First-principles data

Compound  Symmetry  Functional  Result  observed
InGa₂AlP₄  P4̄m2  DFT-PBEsol  calculated band gap E_g 1.34 eV  -
PbSnS₂  P1̄  DFT (LDA)  relative energy vs. Pmc21 ordering 3.391 meV atom⁻¹  -
SnO  Fm-3m  DFT-PBEsol  cell volume per atom 16.0 Å3/atom  SnO (P4/nmm): volume 18.13 Å³/atom (296 K, diffraction)
HfNbCN  R3m  PET-OMat-S (machine-learned potential)  cell volume per atom 11.7 Å3/atom  -